Computed values

Calculations on Cu₂Sc (Imma) with DFT-HSE06 yield a density of electronic states g(E) within roughly 0.4 eV on either side of the Fermi level of 0.532 states/eV per atom.

With DFT-HSE06, we obtain for AgAl (P21/m) a calculated Eg of 0.00 eV.

Calculations on Bi₄CuFe₃Te₄ (Pm) with DFT-r2SCAN (remark: not the ground state) yield a density of electronic states g(E) within roughly 0.4 eV on either side of the Fermi level of 0.442 states/eV per atom, an electron spin polarization in an energy window around EF of -61.61 % and a largest local magnetic moment (spin contribution) of 3.120 μ_B.

With PBEsol+DMFT, we obtain for Ni₈N (Fm3̄m) a largest persistent d-electron local moment in the paramagnet of 0.551 μ_B, a max. instantaneous d moment of 1.060 μ_B and a ratio of the quasiparticle effective mass to the band mass of 2.396.

Calculations on InGaAs2 (P3m1) (3 + 3 superlattice) with DFT-r2SCAN yield a K0 of 63 GPa.

Calculations on Pd₄AlHfCd₂ (P4/mmm) (superlattice, 1/1 stacking) with RPA@r²SCAN yield a formation energy of -0.61 eV/atom.

Calculations on zinc-blende CdSe (F-43m) with Stillinger-Weber (force field) yield an atomic volume of 27.7 Å³/atom. Experimentally, CdSe (P63mc) has a volume of 28.05 Å³/atom (diffraction).

With DFT (LDA), we obtain for Al₂PtIr (R3̄m) (superlattice, 2/2 stacking) a density of electronic states g(E) within roughly 0.4 eV on either side of the Fermi level of 0.456 states/eV per atom.

With DFT-r2SCAN, we obtain for MnCaO₂ (Pmmn) (superlattice, 2/2 stacking) a largest local magnetic moment (spin contribution) of 4.520 μ_B.

Calculations on AuBaAs (P6₃/mmc) with DFT-PBEsol yield an atomic volume of 26.8 Å³/atom.

With DFT-HSE06, we obtain for WGe2 (I4/mmm) a calculated Eg of 0.00 eV.

With GAM, we obtain for WNi₄CoFe₂ (P4/mmm) (superlattice, 1/1 stacking) an atomic volume of 11.7 Å³/atom.

Calculations on ScRbSeS (Pm) (superlattice, 1/1 stacking) with DFT-r2SCAN yield an atomic volume of 26.0 Å³/atom.

With DFT-r2SCAN, we obtain for TaCoNiAl (R-3m) (2 + 2 superlattice) a formation energy of -0.47 eV/atom.

With DFT-r2SCAN, we obtain for ScLuNAs (P2₁/m) (superlattice, 2/2 stacking) a formation energy of -1.64 eV/atom.

Calculations on ordered Ba₀.₅Sr₀.₅C₂ (C2/m) (superlattice, 2/2 stacking) with DFT-HSE06 yield a mean bond length at the Sr site for 9-fold coordination of 2.946 Å and a mean bond length at the Ba site for 9-fold coordination of 3.065 Å.

With DFT-PBEsol, we obtain for RhCoCr₆ (P4̄m2) (superlattice, 2/2 stacking) a net magnetization of 0.14 Bohr magnetons per atom.

Calculations on GeBiSe (C2/m) with TM (remark: doubtful: it includes the strain energy of another functional's geometry) yield a formation energy of -0.07 eV/atom.

With DFT-HSE06, we obtain for Nb₂GaScO₈ (P2) (superlattice, 1/1 stacking) a mean bond length at the Sc site for 6-fold coordination of 2.105 Å and a mean bond length at the Ga site for 6-fold coordination of 2.017 Å.

Calculations on Mg2Ag2AsP (P4/nmm) (2 + 2 superlattice) with DFT-r2SCAN yield an atomic volume of 18.3 Å³/atom.

With HISS, we obtain for Hg₂CuLa (Cmcm) a calculated Eg of 0.00 eV.

With GLLB-SC, we obtain for SnZnAsP (I2₁2₁2₁) (superlattice, 1/1 stacking) a direction-averaged hole mass mh (harmonic mean) of 0.118 m_e.

With DFT-r2SCAN, we obtain for MoReB₂ (P2/c) (superlattice, 2/2 stacking) a mean bond length at the Mo site for 7-fold coordination of 2.335 Å and a mean bond length at the Re site for 7-fold coordination of 2.316 Å.

Calculations on Sr2CdNBi (P4/mmm) with SCAN (remark: doubtful: it includes the strain energy of another functional's geometry) yield a formation energy of -0.69 eV/atom.

With WC, we obtain for ZnTiHfN (P2/m) (superlattice, 1/1 stacking) (remark: doubtful: it includes the strain energy of another functional's geometry) a formation energy of -1.17 eV/atom.

With DFT-r2SCAN, we obtain for LiEuTeF (P4/nmm) a largest local magnetic moment (spin contribution) of 6.849 μ_B.

With DFT-r2SCAN, we obtain for ordered Hf₀.₅Zr₀.₅TiGe (P4mm) (superlattice, 1/1 stacking) a formation energy of -0.78 eV/atom.

Calculations on Pt₂CoMn (P4/mmm) with PBEsol+DMFT (remark: not the ground state) yield a largest persistent d-electron local moment in the paramagnet of 3.664 μ_B and a max. instantaneous d moment of 3.822 μ_B.

With SOGGA, we obtain for ordered Ba₀.₅Sr₀.₅FeCoP₂ (C222) (superlattice, 2/2 stacking) a density of electronic states g(E) within roughly 0.4 eV on either side of the Fermi level of 0.524 states/eV per atom.

With r²SCAN+rVV10, we obtain for Hf2TaWSi2 (Pmn21) (2 + 2 superlattice) a power reflection coefficient at 589 nm of 53.06 %, a real part of the complex refractive index at 589 nm of 3.664, a 589 nm extinction coefficient of 3.077, a real part of the complex refractive index at 193 nm of 1.988 and a 193 nm extinction coefficient of 2.091.

Calculations on a two-dimensional (2D) nanosheet of TlCaSCl with HSE12s (remark: doubtful) yield an ionization potential of 7.64 eV.

Calculations on ordered NbTiMo₀.₅W₀.₅Co (P4mm) (superlattice, 1/1 stacking) with DFT-r2SCAN yield a density of electronic states g(E) within roughly 0.4 eV on either side of the Fermi level of 0.843 states/eV per atom.